{"compound": "beta-MoB2", "space_group": "R-3m", "experimental value": "a = 3.008, c = 20.886 Å (powder, 300 K, X-ray diffraction)", "method": "DFT (r2SCAN)", "a-axis length [angstrom]": 3.012, "unit-cell edge length c [angstrom]": 20.88}
{"compound": "YCuSi3", "space_group": "P2/m", "method": "DFT (r2SCAN)", "heat of formation [eV per atom]": -0.45}
{"compound": "ordered NbS0.5Se1.5", "space_group": "P-6m2", "system": "point defect Ta_{Nb} (site 1 of 3), 1 in 12", "method": "MACE-MPA-0 (machine-learned potential)", "remark": "doubtful: it includes the strain energy of another functional's geometry", "substitution energy E_sub [eV]": -0.24}
{"compound": "SrPdCuGe2", "space_group": "I-4m2", "system": "In substituting for Ge, 1 in 10", "method": "DFT (r2SCAN)", "a-axis length [angstrom]": 4.377, "unit-cell edge length c [angstrom]": 10.26, "⟨d⟩ from the doped site to its 5 NNs [angstrom]": 2.755, "relative variation of the volume per atom [%]": 2.297}